First-principles data

InAl5Sb6 (R3, no. 146) by r2SCAN → crystallographic density Dx 4.463 g/cm^3, avg. NN distance rNN 2.686 angstrom, lattice parameter a 7.620 angstrom, unit-cell edge length c 21.76 angstrom, ⟨d⟩ from the Sb site to its 4 NNs 2.704 angstrom
Ba3SrCaO5 (Cm, no. 8) by r2SCAN → crystallographic density Dx 5.425 g/cm^3, lattice parameter a 11.82 angstrom, unit cell dimension b 5.352 angstrom, unit-cell edge length c 8.387 angstrom, lattice angle β of the conventional cell 134.4 deg, mean Sr–neighbor distance (6 nearest neighbors) 2.631 angstrom
TaTiFe4 (F-43m, no. 216) by r2SCAN (remark: doubtful) → crystallographic density Dx 9.435 g/cm^3, avg. NN distance rNN 2.552 angstrom, lattice parameter a 6.828 angstrom, ⟨d⟩ from the Ta site to its 16 NNs 2.862 angstrom
Ti3ZnC2 MAX phase by r2SCAN → crystallographic density Dx 5.139 g/cm^3, avg. NN distance rNN 2.224 angstrom, lattice parameter a 3.064 angstrom, unit-cell edge length c 18.51 angstrom, ⟨d⟩ from the Zn site to its 12 NNs 2.964 angstrom [measured: a = 3.094, c = 18.721 Å (powder XRD)]
La6ZnGaIn4 (I4/mmm, no. 139) by r2SCAN → crystallographic density Dx 6.693 g/cm^3, avg. NN distance rNN 3.345 angstrom, lattice parameter a 5.460 angstrom, unit-cell edge length c 23.77 angstrom, mean Zn–neighbor distance (8 nearest neighbors) 3.268 angstrom, mean Ga–neighbor distance (8 nearest neighbors) 3.268 angstrom
VTi3C4 (Cmmm) by r2SCAN → crystallographic density Dx 5.145 g/cm^3, avg. NN distance rNN 2.124 angstrom, lattice parameter a 6.056 angstrom, unit cell dimension b 8.548 angstrom, unit-cell edge length c 3.025 angstrom, ⟨d⟩ from the V site to its 6 NNs 2.111 angstrom
W2Al (I4/mmm, no. 139) by r2SCAN → crystallographic density Dx 14.05 g/cm^3, avg. NN distance rNN 2.695 angstrom, lattice parameter a 3.261 angstrom, unit-cell edge length c 8.773 angstrom, ⟨d⟩ from the W site to its 14 NNs 2.905 angstrom
LaCuTe (P-6m2) by r2SCAN → crystallographic density Dx 7.427 g/cm^3, avg. NN distance rNN 2.822 angstrom, lattice parameter a 4.427 angstrom, unit-cell edge length c 4.348 angstrom, ⟨d⟩ from the Cu site to its 3 NNs 2.556 angstrom
Co2HfGa (P4/mmm) by r2SCAN → crystallographic density Dx 11.35 g/cm^3, avg. NN distance rNN 2.604 angstrom, mean Ga–neighbor distance (8 nearest neighbors) 2.604 angstrom, mean Hf–neighbor distance (8 nearest neighbors) 2.604 angstrom
BiP3S2Te4 (R3m) by r2SCAN+D3(BJ) → crystallographic density Dx 5.881 g/cm^3, avg. NN distance rNN 2.708 angstrom, lattice parameter a 3.896 angstrom, unit-cell edge length c 56.48 angstrom, average distance from the P site to its first coordination shell 2.750 angstrom
Ti4MoCo5 (P4/mmm, no. 123) by PBEsol → crystallographic density Dx 7.691 g/cm^3, avg. NN distance rNN 2.511 angstrom, lattice parameter a 2.831 angstrom, unit-cell edge length c 15.68 angstrom, ⟨d⟩ from the Mo site to its 14 NNs 2.781 angstrom
MnNiPdO6 (P312, no. 149) by r2SCAN+rVV10 → crystallographic density Dx 5.575 g/cm^3, avg. NN distance rNN 1.893 angstrom, lattice parameter a 4.999 angstrom, unit-cell edge length c 4.350 angstrom, mean Pd–neighbor distance (6 nearest neighbors) 1.988 angstrom, mean Ni–neighbor distance (6 nearest neighbors) 1.877 angstrom
NbRu5 (Cmmm, no. 65) by r2SCAN → crystallographic density Dx 11.60 g/cm^3, avg. NN distance rNN 2.640 angstrom, lattice parameter a 3.826 angstrom, unit cell dimension b 11.75 angstrom, unit-cell edge length c 3.810 angstrom, mean Ru–neighbor distance (8 nearest neighbors) 2.675 angstrom
BaSrCa2As2O (I4mm, no. 107) by HSE06 → crystallographic density Dx 4.322 g/cm^3, avg. NN distance rNN 2.707 angstrom, lattice parameter a 4.663 angstrom, unit-cell edge length c 16.64 angstrom, ⟨d⟩ from the As site to its 9 NNs 3.276 angstrom
Ca4IrRhAg2N2 (I4/mmm, no. 139) by r2SCAN → crystallographic density Dx 6.046 g/cm^3, avg. NN distance rNN 2.392 angstrom, lattice parameter a 7.131 angstrom, unit-cell edge length c 7.554 angstrom, mean Rh–neighbor distance (2 nearest neighbors) 1.899 angstrom, mean Ir–neighbor distance (2 nearest neighbors) 1.878 angstrom
AgSnGaF6 (P312, no. 149), at p = 20 GPa by r2SCAN → crystallographic density Dx 6.381 g/cm^3, avg. NN distance rNN 1.955 angstrom, min. Sn–1NN distance 2.270 angstrom, longest Sn–neighbour distance in the first coordination sphere 2.270 angstrom, relative change in volume ΔV/V0 -21.40 %
CaNiZnSi2 (I-4m2, no. 119) by r2SCAN → crystallographic density Dx 4.534 g/cm^3, avg. NN distance rNN 2.528 angstrom, lattice parameter a 4.011 angstrom, unit-cell edge length c 10.03 angstrom, ⟨d⟩ from the Zn site to its 4 NNs 2.399 angstrom
Mg2ZnBi2 (P3m1, no. 156) by r2SCAN → crystallographic density Dx 6.662 g/cm^3, avg. NN distance rNN 2.904 angstrom, lattice parameter a 4.538 angstrom, unit-cell edge length c 7.436 angstrom, ⟨d⟩ from the Bi site to its 7 NNs 2.979 angstrom
Ga2BiSbO8 (Immm, no. 71) by r2SCAN → crystallographic density Dx 7.368 g/cm^3, avg. NN distance rNN 1.993 angstrom, lattice parameter a 6.284 angstrom, unit cell dimension b 6.462 angstrom, unit-cell edge length c 6.639 angstrom, ⟨d⟩ from the Ga site to its 6 NNs 1.992 angstrom
Ag4Zn2Si2Se3S5 (P1, no. 1) by PBEsol → crystallographic density Dx 4.928 g/cm^3, avg. NN distance rNN 2.278 angstrom, lattice parameter a 6.446 angstrom, unit cell dimension b 6.693 angstrom, unit-cell edge length c 7.932 angstrom, mean S–neighbor distance (4 nearest neighbors) 2.367 angstrom
Ta3Nb3C4 (Amm2) by r2SCAN → crystallographic density Dx 11.97 g/cm^3, avg. NN distance rNN 2.317 angstrom, lattice parameter a 3.156 angstrom, unit cell dimension b 8.735 angstrom, unit-cell edge length c 8.750 angstrom, mean Nb–neighbor distance (4 nearest neighbors) 2.372 angstrom
Ge2As2S2Te3 (R3m) by r2SCAN+rVV10 → crystallographic density Dx 5.473 g/cm^3, avg. NN distance rNN 2.683 angstrom, lattice parameter a 3.919 angstrom, unit-cell edge length c 50.77 angstrom, average distance from the As site to its first coordination shell 2.768 angstrom
La2Fe2AlSiC (Cm, no. 8) by r2SCAN → crystallographic density Dx 5.904 g/cm^3, avg. NN distance rNN 2.205 angstrom, lattice parameter a 11.15 angstrom, unit cell dimension b 4.100 angstrom, unit-cell edge length c 7.287 angstrom, lattice angle β of the conventional cell 129.6 deg
Mn2Pb3Se2Te3 (R3m) by r2SCAN (remark: not the ground state) → crystallographic density Dx 7.380 g/cm^3, avg. NN distance rNN 3.000 angstrom, lattice parameter a 4.301 angstrom, unit-cell edge length c 53.61 angstrom, ⟨d⟩ from the Mn site to its 6 NNs 2.935 angstrom
Ta2Mo3IrAl2 (P4mm) by r2SCAN → crystallographic density Dx 11.78 g/cm^3, avg. NN distance rNN 2.722 angstrom, lattice parameter a 3.280 angstrom, unit-cell edge length c 11.74 angstrom, ⟨d⟩ from the Mo site to its 14 NNs 2.922 angstrom
AuPd3In2 (Amm2) by r2SCAN → crystallographic density Dx 12.14 g/cm^3, avg. NN distance rNN 2.775 angstrom, lattice parameter a 4.272 angstrom, unit cell dimension b 3.649 angstrom, unit-cell edge length c 13.09 angstrom, ⟨d⟩ from the Pd site to its 12 NNs 2.906 angstrom
SnPt3S8 (P-3m1) by r2SCAN+D3(BJ) → crystallographic density Dx 6.769 g/cm^3, avg. NN distance rNN 2.431 angstrom, lattice parameter a 3.574 angstrom, unit-cell edge length c 21.30 angstrom, ⟨d⟩ from the Sn site to its 6 NNs 2.546 angstrom
CdHgZnSe3 (Cm, no. 8) by r2SCAN → crystallographic density Dx 6.344 g/cm^3, avg. NN distance rNN 2.524 angstrom, lattice parameter a 14.04 angstrom, unit cell dimension b 4.215 angstrom, unit-cell edge length c 6.021 angstrom, lattice angle β of the conventional cell 115.3 deg
Ag2CdSiTe4 (I-42m, no. 121) by r2SCAN → crystallographic density Dx 5.698 g/cm^3, avg. NN distance rNN 2.642 angstrom, lattice parameter a 6.307 angstrom, unit-cell edge length c 12.70 angstrom, ⟨d⟩ from the Cd site to its 4 NNs 2.880 angstrom
Sr2NF (R-3m) by r2SCAN → crystallographic density Dx 4.590 g/cm^3, avg. NN distance rNN 2.617 angstrom, lattice parameter a 3.772 angstrom, unit-cell edge length c 18.34 angstrom, ⟨d⟩ from the Sr site to its 6 NNs 2.664 angstrom
Sr2HfAlO6 (Fm-3m, no. 225) by r2SCAN → crystallographic density Dx 6.410 g/cm^3, avg. NN distance rNN 2.091 angstrom, lattice parameter a 7.905 angstrom, ⟨d⟩ from the Hf site to its 6 NNs 2.058 angstrom
B2 CoHf (Pm-3m) by r2SCAN (remark: not the ground state) → crystallographic density Dx 12.37 g/cm^3, lattice parameter a 3.170 angstrom, ⟨d⟩ from the Hf site to its 8 NNs 2.746 angstrom [measured: a = 3.165 Å (primitive cubic, powder, mechanically alloyed)]